Calculated properties

Within DFT-r2SCAN, Sr3Ca12Y in P4/mmm is found to have an avg. Bader vol. (Sr) of 32.9 Å3, an avg. Bader vol. (Ca) of 42.6 Å3 and an avg. Bader vol. (Y) of 104.8 Å3.

Within DFT-r2SCAN, Y10RuAl3 in P63/mmc is found to have a ρλ figure of merit along the worst transport axis of 53.0 ×10⁻¹⁶ Ω m².

MgInTiS4 in Imma was studied in DFT-r2SCAN, where its maximum local spin magnetic moment μ_spin within a sphere equals 0.76 μB, its mean spin-splitting energy over the uppermost 1 eV of the occupied bands equals 0.012 eV, its avg. spin splitting (CBM to CBM + 1 eV) equals 0.076 eV and its relative energy of the lowest-lying non-altermagnetic spin structure (lowest altermagnet taken as zero) equals 2.3 meV per magnetic atom.

CsTcHBr6 in P-1 was studied in r²SCAN+rVV10, where its Néel point equals 28 K, its magnetic transition temperature from mean-field theory (MFT) equals 39 K, its paramagnetic Curie–Weiss temperature equals -43 K, its spin-wave bandwidth equals 7.1 meV, its spin-wave velocity v_sw (maximum) equals 4.5 km s⁻¹ and its smallest spin wave velocity equals 3.1 km s⁻¹.

Within r²SCAN+U, SrZnCr(PO4)2 in P-1 is found to have an avg. Bader vol. (Sr) of 17.1 Å3, an avg. Bader vol. (Zn) of 9.8 Å3, an avg. Bader vol. (Cr) of 10.2 Å3, an avg. Bader vol. (P) of 2.8 Å3 and an avg. Bader vol. (O) of 14.1 Å3.

Within DFT-HSE06, ordered MoTe0.5Se1.5 in Pm is found to have a theoretical band gap E_g of 0.10 eV. Experiment gives MoTe0.5Se1.5 (alloy, P63/mmc) an optical gap of 1.42 eV (1 layer, photoluminescence peak).

Within DFT-r2SCAN, YMg3Pt2 in Pmc21 is found to have an imaginary part of the interband dielectric function at 3 eV of 8.5 and an imaginary part of the interband dielectric function at 5 eV of 5.0.

Within DFT-HSE06, KPb2F5 in Cmcm is found to have a theoretical E_g (direct) of 4.97 eV, a theoretical SOC-corrected band gap of 4.58 eV and a theoretical lowest direct bandgap including spin-orbit interaction of 4.59 eV.